Computed values

r2SCANh run on V5Cr2Al4GaO18 (space group P-1) finished: volume = 9 Å³ per atom
hybrid DFT (HSE06) run on LiLa2CoO6 (space group I4/m) finished: theoretical least direct gap = 1.60 eV
DFT (r2SCAN) run on AlCa3O (space group Pm-3m), (211)-oriented surface finished: work function = 2.8 eV
hybrid DFT (HSE06) run on Cu4HfTe4 (space group I-42m) finished: theoretical band gap = 2.0 eV
DFT (r2SCAN) run on Nb10Ta6Ti2LiC15S6 (space group P31m) finished: bulk modulus = 128 GPa
DFT (r2SCAN) run on ZnBa2SF4 (space group Amm2) finished: net moment = 0.0 μB per atom
r2SCAN+rVV10 run on VO2 (space group P2_1/c) finished: bulk modulus = 166 GPa [experiment: bulk modulus 194 GPa (monoclinic M1, single crystal, 300 K, single-crystal XRD equation of state)]
RPBE run on Ni2Ge (space group P-62m), (11-21)-oriented surface finished: adsorption energy of H by RPBE = -0.44 eV, adsorption energy of S by RPBE = -1.37 eV, adsorption energy of H less that of S by RPBE = 0.93 eV
DFT (r2SCAN) run on Sr8Sn2Se3S (space group C2/m) finished: energy of formation = -1.6 eV per atom
DFT (PBEsol) run on Cu12Co (space group Im-3), (110)-oriented surface finished: surface energy = 1.7 J/m²
DFT (r2SCAN) run on TiThN2 (space group Pnma), (110)-oriented surface finished: work function = 2.5 eV
r2SCAN+rVV10 run on Bi2CuLa (space group P4/nmm) finished: volume = 26 Å³ per atom